[PBEsol] CuPt-ordered Ga2AsSb in R3m, (11-20) surface, 4.2 Å film: VBM depth below vacuum = 5.1 eV
[PW91] Al3P2As in Imm2, (010) surface, 11.7 Å film: VBM depth below vacuum = 5.6 eV
[PBEsol] HInO2 in Pmn21, (100) surface, 4.9 Å film: VBM depth below vacuum = 6.1 eV
[HSEsol] CdGeN2, (11-20) film, about 8 Å thick (on the ordered crystal's own axes), with Pb for the outermost Cd: VBM depth below vacuum = 5.4 eV
[LDA] HfO4Si(010) slab in No. 65, 9.8 Å film: VBM depth below vacuum = 7.1 eV
[PBE] CFKO3Sr(11-20) slab in No. 187, 13.1 Å film: VBM depth below vacuum = 5.4 eV
[PBEsol] HgSeTeZn(11-20) slab in No. 156, 6.5 Å film: VBM depth below vacuum = 5.5 eV
[r2SCAN] ilmenite-type NaNbO3(10-11) slab in No. 148, 13.4 Å film: VBM depth below vacuum = 6.8 eV
[r2SCAN] rhombohedral LiNbO3(11-20) slab in No. 161, 10.1 Å film: VBM depth below vacuum = 7.3 eV
[r2SCAN] 1T-PtSSe, free-standing 2D crystal, 2 layers (remark: doubtful): VBM depth below vacuum = 5.9 eV
[PBE+D3(BJ)] 2H-SnS2 in P-3m1, sheet, 4 layers: VBM depth below vacuum = 6.6 eV [experiment: SnS2 (P-3m1): ionisation energy 6.44 eV (single crystal, 300 K, slight surface contamination, possible band bending, XPS)]
[PBEsol] MgCdZnO3 in P3m1, (11-20) surface, 5.0 Å film: VBM depth below vacuum = 5.6 eV
[PBEsol] chalcopyrite As2MgSn(110) slab, 4.3 Å film: VBM depth below vacuum = 5.5 eV
[r2SCAN+D4] calcium magnesium hydride (CaMgH4) in No. 11, (100) surface, 11.5 Å film: VBM depth below vacuum = 6.1 eV
[HSE06] lonsdaleite Ge(10-10) slab, 13.9 Å film, hydrogen-capped: VBM depth below vacuum = 4.6 eV
[HSE06@PBE] ordered In0.5Al0.5N(110) slab in No. 122, 6.6 Å film: VBM depth below vacuum = 6.1 eV
[r2SCAN] CaMnO3 in Pnma, (100) surface, 10.7 Å film (remark: not the ground state): VBM depth below vacuum = 6.1 eV
[PBEsol+D3] Cd2S2SeZn(100) slab in No. 119, 4.1 Å film: VBM depth below vacuum = 5.7 eV
[PBE+D3(BJ)] lead zinc telluride (PbZnTe2) in No. 186, free-standing 2D crystal, 1 layer (remark: doubtful): VBM depth below vacuum = 5.4 eV
[r2SCAN+D4] As2Se3 in No. 12, free-standing 2D crystal, 4 layers: VBM depth below vacuum = 5.3 eV
[PBEsol] wurtzite ZnO in P63mc, (10-10) surface, 11.4 Å film: VBM depth below vacuum = 5.7 eV [experiment: ionisation energy 7.82 eV ((10-10) face)]
[r2SCAN] MoSeTe in No. 164, free-standing 2D crystal, 3 layers (remark: doubtful): VBM depth below vacuum = 5.1 eV
[HSE06@PBE] rhombohedral GeTe(11-20) slab, 6.2 Å film: VBM depth below vacuum = 4.9 eV
[PW91] schiavinatoite (BNbO4), (110) surface, 8.9 Å film: VBM depth below vacuum = 7.9 eV